Q: What does HSE06 hybrid DFT give for α-Na2IrO3?
A: The computed band gap is 0.00 eV.
When it is measured, the band gap is 0.34 eV (monoclinic layered honeycomb, single crystal, 130 K, angle-integrated photoemission with in-situ potassium deposition).

Task: estimate the r2SCAN meta-GGA result for Nb1 S3 Ta1 (space group Cmc21).
Answer: formation enthalpy -1.26 eV/atom

Task: estimate the the Bethe-Salpeter equation (on r2SCAN's bands) result for Al2 Ba6 Ga10 O25 (space group C2) (gap: HSE06).
Answer: lowest singlet exciton binding energy from the Bethe–Salpeter equation 1.731 eV, first bright exciton energy above S1 1342 meV, energy of the first non-dark singlet exciton relative to the lowest singlet 0.000 meV, total oscillator strength of the lowest bright exciton 0.48 per nm³, oscillator strength of the first bright exciton along its strongest polarization direction 1.4 per nm³ and energy of the lowest singlet exciton relative to the lowest triplet 1078.4 meV

Q: What does r2SCAN meta-GGA give for N6 V7 (space group R-3)?
A: The V/N is 9.0 Å³/atom.

Task: estimate the r2SCAN meta-GGA result for Ac2 Cu1 O4 (space group I4/mmm).
Answer: largest local moment 0.47 μB, magnetisation μ0M 0.00 T and lowest energy among non-FM spin configurations, referenced to FM -37 meV per magnetic atom

Q: What does r2SCAN0 give for BeAl15Hf7AsO40 (space group P1)?
A: The V/N is 10.9 Å³/atom.

Task: estimate the RPBE result for the (110) face of CsCl-type NiAl.
Answer: carbon adsorption energy calculated with the RPBE functional 2.79 eV, oxygen adsorption energy calculated with the RPBE functional -0.42 eV and ΔE_C* − ΔE_O* (RPBE) 3.21 eV

Task: estimate the r2SCAN+rVV10 result for Ge2SiO6 (space group Pnma).
Answer: magnetic moment 0.00 Bohr magnetons per atom

Task: estimate the r2SCAN meta-GGA result for Ag2 Al6 As1 P3 S4 (space group Pmc21).
Answer: bulk elastic modulus 76 GPa

Task: estimate the r2SCAN+rVV10 result for Bi12 Mo1 S1 Sb11 Te35 (space group P1).
Answer: crystal density 6.97 g/cm3, formation energy ΔEcp relative to the most competing phases 31 meV atom⁻¹ and cohesive energy per atom 2.83 eV/atom

Task: estimate the r2SCAN+U result for the (111) face of Fe1 Ga1 O6 Sr3 (space group Cmmm).
Answer: surface energy 0.92 J m⁻²

Task: estimate the r2SCAN meta-GGA result for the (01-12) face of N16 O9 W1 Zr15 (space group R3).
Answer: surface energy 1.99 J m⁻²

Q: What does revTPSS give for Fe1 N2 Ti1 (space group Fd-3m)?
A: The largest local moment is 3.37 μB, the magnetisation μ0M is 1.22 T, the abs(P(EF)) is 78 % and the lowest energy among non-FM spin configurations, referenced to FM is 8 meV per magnetic atom.

Task: estimate the r2SCAN meta-GGA result for Cr3 Mg1 Se4 (space group I4/mmm) (remark: the magnetic order is undecided).
Answer: largest local moment 3.68 μB, magnetisation μ0M 0.32 T, abs(P(EF)) 35 % and lowest energy among non-FM spin configurations, referenced to FM -4 meV per magnetic atom

Q: What does r2SCAN meta-GGA give for the (11-20) face of Ga3 Mo3 O11 Tl1 (space group P63mc)?
A: The surface energy is 1.55 J m⁻².

Q: What does r2SCAN meta-GGA give for Ag1 In15 O56 Sn16 (space group R-3m)?
A: The V/N is 12.2 Å³/atom.